MgTe (R-3m), +1% uniaxial strain along [11-20]
functional: rVV10
volume per atom: 33.5 Å3/atom
experiment: unstrained MgTe (P63mc): volume = 33.00 Å³/atom (diffraction)